First-principles data

Q: What does r²SCAN+rVV10 give for PbYMn2Te8 [P4mm] (wavelength: 633, thickness: 10)?
A: The reflectance contrast between polarisations at 633 nm is 18 points and the CIELAB a* − b* is 26.

Q: What does r²SCAN+rVV10 give for Bi2O2(TeO3) [P1]?
A: The low-frequency dielectric constant is 34.7.
As measured, Bi2O2(TeO3) (Aem2) has a static permittivity of 62 (single crystal, along a, 295 K, AC dielectric measurement).

Q: What does r²SCAN give for HfNb3V7Mo [R3m]?
A: The theoretical density is 8.10 g/cm³, the E_hull (compound itself excluded from the hull) is 15 meV per atom, the E_coh is 5.38 eV/atom and the density of states at the Fermi level is 1.43 per eV per atom.

Task: estimate the r²SCAN+rVV10 result for NbF4 [I4/mmm].
Answer: volume 13.1 A^3/atom